ZrBe2P2 (P63/mmc) | r2SCAN | bulk modulus B: 128 GPa | shear modulus G: 71 GPa | Young modulus: 180 GPa
Bi4NiCoO8 (P4/n) | r2SCAN+U | bulk modulus B: 60 GPa | shear modulus G: 30 GPa | Young modulus: 77 GPa
NaSbS₂ (C2) | r2SCAN+rVV10 | bulk modulus B: 31 GPa | shear modulus G: 19 GPa | Young modulus: 47 GPa
Li₅Cu₃Re₈O₃₂ (P3) | r2SCAN | bulk modulus B: 6 GPa | shear modulus G: 2 GPa | Young modulus: 4 GPa
K₂W₃Mo₃Se₆ (P6̄) | r2SCAN+rVV10 | bulk modulus B: 42 GPa | shear modulus G: 25 GPa | Young modulus: 62 GPa
Ba(OH)₂·H₂O (Pm) | r2SCAN+rVV10 | bulk modulus B: 45 GPa | shear modulus G: 16 GPa | Young modulus: 42 GPa
baddeleyite-type TiO₂ | r2SCAN | bulk modulus B: 186 GPa | shear modulus G: 99 GPa | Young modulus: 251 GPa [experimental value: bulk modulus = 290 GPa (powder, high-pressure X-ray diffraction); TiO2 (tetragonal): shear modulus = 113 GPa (polycrystal, 293 K), Young's modulus = 280 GPa]
Ti₆PtGe (Pm3̄) | r2SCAN | bulk modulus B: 148 GPa | shear modulus G: 72 GPa | Young modulus: 185 GPa
Co2O3 (C2/m) | r2SCAN+U | bulk modulus B: 168 GPa | shear modulus G: 56 GPa | Young modulus: 151 GPa
Rb5I3BrCl (Imm2) | r2SCAN+rVV10 | bulk modulus B: 14 GPa | shear modulus G: 7 GPa | Young modulus: 17 GPa
fluorite-type PtIn₂ | r2SCAN | bulk modulus B: 108 GPa | shear modulus G: 31 GPa | Young modulus: 86 GPa
full-Heusler TiMnRh₂ | r2SCAN | bulk modulus B: 198 GPa | shear modulus G: 84 GPa | Young modulus: 221 GPa
cotunnite-type PbBr2 (Pnma) | r2SCAN+rVV10 | bulk modulus B: 27 GPa | shear modulus G: 10 GPa | Young modulus: 26 GPa
V₂O₃F₄ (Cc) | r2SCAN+U | bulk modulus B: 11 GPa | shear modulus G: 5 GPa | Young modulus: 13 GPa
Mn₃Pd₇O₂₀ (P2/m) | r2SCAN+U | bulk modulus B: 85 GPa | shear modulus G: 46 GPa | Young modulus: 118 GPa
CsNi₃Sn₅ (P6/mmm) | r2SCAN | bulk modulus B: 35 GPa | shear modulus G: 19 GPa | Young modulus: 47 GPa